DFT results

According to DFT-PBEsol, ScInS2 [R-3m] has a computed min. direct gap of 1.103 eV.

When ZnS (P63mc) is measured, the volume is 19.81 Å³/atom (4-layer polytype, diffraction). At the vdW-DF2 level, 4H-zinc sulfide shows a cell volume per atom of 21.6 A^3/atom.

At the DFT-HSE06 level, ZrNbRu2Co2 [Imm2] (on the lattice of TiNbRu2Co2) shows a computed electronic band gap of 0.00 eV.

Measurements on AgGaS2 (chalcopyrite, I-42d) find a band gap of 2.75 eV. At the evGW0@r2SCAN level, silver gallium sulfide [R3̄m] shows a computed min. direct gap of 2.558 eV.

At the DFT-HSE06 level, CrZn [Pm3̄m] shows a magnetic moment per atom of 0.00 μB per atom.

At the DFT-PBEsol level, Li2Ti7Nb6O30 [P3] (-4.5% uniaxial strain along [1-100]) (remark: doubtful: the cell isn't fully relaxed) shows a cell volume per atom of 11.5 A^3/atom.

According to PET-OMAD-S (machine-learned potential), ditungsten boride [I4/mcm] (+1.8% shear strain between [001] and [100]) has a strain energy per atom of 1.944 meV per atom and a shear stress of 2.906 GPa.

According to DD-r2SCANH, Hf2Ni2AlAs [I-42d] (+2% uniaxial strain along [001], other dimensions held) has a computed min. direct gap of 0.825 eV.

At the HISS level, tantalum arsenide [I4₁md] shows a cell volume per atom of 17.0 A^3/atom.

According to r2SCAN+rVV10, FeIr₄Al₃ [P4/mmm] has a cell volume per atom of 13.4 A^3/atom.

At the DFT-PBEsol level, Ru₂Co₅ [R3̄m] shows a heat of formation of 0.14 eV per atom.

At the DFT-PBEsol level, Ti₃HfMn₄ [Fmmm] shows a volumetric mass density of 8.350 g/cm^3, an average nearest-neighbor distance ⟨dNN⟩ of 2.570 Å, a length of lattice vector a of 6.001 Å, a lattice constant b of 8.497 Å, a lattice parameter c of 16.91 Å and a mean distance between the hafnium site and the 8 closest atoms of 2.606 Å.

At the DFT-HSE06 level, Sr3MoO6 [C2/m] (at 10 GPa) shows an absorption edge at α = 10 μm⁻¹ of 4.398 eV, an optical reflectance for 589 nm light of 12.62 %, an index of refraction at 589 nm of 2.102, an imaginary refractive index (589 nm) of 0.000, an index of refraction at 193 nm of 1.445 and an imaginary refractive index (193 nm) of 0.803.

At the DFT-r2SCAN level, Hf₅MoC₆ [C2/m] shows a density of electronic states g(E) within roughly 0.4 eV on either side of the Fermi level of 0.276 states/eV per atom.

At the DFT-r2SCAN level, Ni₃AlZn₂Ga [C2/m] shows a cell volume per atom of 13.0 A^3/atom.

According to DFT-PBEsol, KLaSn₂O₆ [P4/mmm] (+2.4% uniaxial strain along [100], other dimensions held) (remark: doubtful) has a hole conductivity effective mass (directional harmonic mean) of 1.850 m_e.